Calculated properties

[r²SCAN] Hg3Mg5S7Se in P3m1, +2% equibiaxial strain in (0001): electron effective mass m* = 0.18 mₑ
[LDA] ZrMo2O8 in P-3m1: electron effective mass m* = 0.82 mₑ
[vdW-DF-C09] CsK3S2 in P-4m2: Debye temperature (elastic) = 171.6 K
[r²SCAN] TiHf2VO8 in C222, -1% biaxial strain in the (100) plane (remark: doubtful: the cells may be in different spin or electronic states, so their differences needn't come from the stated change): DOS within ~0.4 eV of EF = 0.121 states/eV per atom
[optB86b-vdW] C18H16N4O2 in P-1, external pressure of 6 GPa (remark: doubtful): orientationally averaged effective hole mass (harmonic average) = 2.882 mₑ
[GGA-PBEsol] ZnMoH6 in R-3m: calculated minimum direct energy gap = 0.497 eV
[HSE06+D3] C24H16S2 in P21/c, external pressure of 1.5 GPa: longest C–neighbour distance in the first coordination sphere = 1.492 Å, relative volume variation = -9.220 %
[r²SCAN] Y5C in R-3m, uniaxially strained by +1.2% along [1-100]: cell parameter a = 3.631 Å, lattice parameter c = 45.37 Å, calculated density = 4.426 g cm⁻³, average nearest-neighbour interatomic distance = 3.027 Å, minimum distance from C to its nearest neighbors = 2.478 Å, longest C–neighbour distance in the first coordination sphere = 2.497 Å
[GGA-PBEsol] Co2Cu in P-3m1: DOS within ~0.2 eV of EF = 0.797 states/eV per atom, ⟨vF⟩ = 3.524 10⁵ m/s, near-EF spin polarization = -59.02 %, largest on-site spin moment = 1.571 Bohr magnetons
[GGA-PBEsol] MgCd2F6 in P-31m: atomic volume = 13.1 Å³ per atom
[B1WC] CsScMnI6 in P312, (0001) biaxial strain, ε∥ = +3%, ε⊥ = 0: total magnetic moment per atom = 0.56 μB per atom
[SevenNet-0 (machine-learned potential)] FeAlSi2 in Cmcm: atomic volume = 12.9 Å³ per atom
[HSE06+D3] Bi4Se3Te3 in R3m, +0.8% uniaxial strain along [11-20]: cell parameter a = 4.250 Å, lattice parameter c = 60.50 Å, calculated density = 7.627 g cm⁻³, average nearest-neighbour interatomic distance = 2.998 Å, minimum distance from Bi to its nearest neighbors = 2.862 Å, longest Bi–neighbour distance in the first coordination sphere = 3.094 Å
[GGA-PBEsol] KLaTi2O6 in C2/m: calculated energy gap = 3.47 eV
[WC] tetragonal CaTiO3 in I4/mcm (remark: doubtful): orientationally averaged effective hole mass (harmonic average) = 1.857 mₑ
[TM] NbRh2Cu3Al2 in P3m1: DOS within ~0.2 eV of EF = 0.498 states/eV per atom
[MVS] Mg2RhAl3 in R-3m, at 5 GPa: DOS within ~0.2 eV of EF = 0.285 states/eV per atom
[r2SCAN+D3(BJ)] NbSSe in R3m: atomic volume = 20.7 Å³ per atom
[LDA] Pb3S2Te in P63mc: electron effective mass m* = 1.52 mₑ
[MACE-MPA-0 (machine-learned potential)] TaLi5Zn4 in P4/mmm (remark: without LO-TO splitting): ω_max(Γ) = 291 cm^-1
[MS0] Nb2Ga in I4/mmm: DOS within ~0.2 eV of EF = 0.956 states/eV per atom, ⟨vF⟩ = 2.787 10⁵ m/s
[GGA-PBEsol] MoRu4Co3 in Cmm2, external pressure of 1.5 GPa: total magnetic moment per atom = 0.16 μB per atom
[GGA-PBEsol] RuPdP in F-43m (remark: without LO-TO splitting): ω_max(Γ) = 333 cm^-1
[HSE06+D3(BJ)] ZrSnPtSe6 in P3m1: calculated minimum direct energy gap = 1.461 eV
[PBEsol+D3(BJ)] I in I4/mmm: calculated energy gap = 0.00 eV; vs observed: I (phase not stated): band gap = 1.3 eV (approximate)
[TM] Au2CdGeS4 in Pmn21: calculated energy gap = 1.23 eV
[BEEF-vdW] TiW3Si2C6 in P3m1: heat of formation = 0.23 eV atom⁻¹
[optB88-vdW] Sn3PtS2Se6 in P2/m: orientationally averaged effective hole mass (harmonic average) = 0.539 mₑ
[SCAN+rVV10] LiTiSe2 in P-3m1, external pressure of 4 GPa: atomic volume = 17.1 Å³ per atom
[r²SCAN] FeGe2 in P4/mmm, AFM, alternating (110) planes: DOS within ~0.4 eV of EF = 0.535 states/eV per atom, largest on-site spin moment = 2.072 Bohr magnetons, energy relative to the ferromagnetically initialized state = 11.33 meV per Fe atom; vs observed: FeGe2 (I4/mcm): ordered moment = 1.2 μB (for Fe)
[GGA-PBEsol] Fe3Sn in P63/mmc, (10-10) biaxial strain, ε∥ = +1%, ε⊥ = 0: DOS within ~0.2 eV of EF = 0.654 states/eV per atom, near-EF spin polarization = -4.81 %, largest on-site spin moment = 2.279 Bohr magnetons, elastic strain energy = 3.068 meV/atom, mean in-plane stress σ∥ (positive = tensile) = 3.514 GPa; vs observed: unstrained Fe3Sn (D0_19, P63/mmc): ordered moment = 2.27 μB (for Fe, 77 K)
[GGA-PBEsol] Ba2RuFeO6 in Fm-3m, +1.5% uniaxial strain along [111]: total magnetic moment per atom = 0.67 μB per atom